- 2H-WS2: rev-vdW-DF2 (remark: without LO-TO splitting) maximum zone-center phonon frequency (no LO-TO splitting) 430 1/cm; vs measured: highest zone-centre phonon 438 cm⁻¹ (at 300 K, by infrared reflectance, on a pressed pellet)
- SnSiO4 in Cmmm: GGA-PBEsol (remark: without LO-TO splitting) maximum zone-center phonon frequency (no LO-TO splitting) 826 1/cm
- tetragonal TiBaO3 in P4mm: GGA-PBEsol (remark: without LO-TO splitting) maximum zone-center phonon frequency (no LO-TO splitting) 523 1/cm; vs measured: highest zone-centre phonon 515 cm⁻¹ (single crystal, Raman)
- barium aluminum zirconium oxide BaAl2ZrO6 in R32: SevenNet-l3i5 (machine-learned potential) (remark: without LO-TO splitting) maximum zone-center phonon frequency (no LO-TO splitting) 720 1/cm
- intermetallic Ni3GaBi in P-6m2: LDA (remark: without LO-TO splitting) maximum zone-center phonon frequency (no LO-TO splitting) 286 1/cm
- ordered LiTa0.5Nb0.5O3 in R-3: GGA-PBEsol (remark: without LO-TO splitting) maximum zone-center phonon frequency (no LO-TO splitting) 890 1/cm
- GeCl2, 2D sheet: GGA-PBE (remark: without LO-TO splitting) maximum zone-center phonon frequency (no LO-TO splitting) 254 1/cm
- Na2SnPbI6 in P4/mmm, at 3 GPa: PET-OMAD-S (machine-learned potential) (remark: without LO-TO splitting) maximum zone-center phonon frequency (no LO-TO splitting) 157 1/cm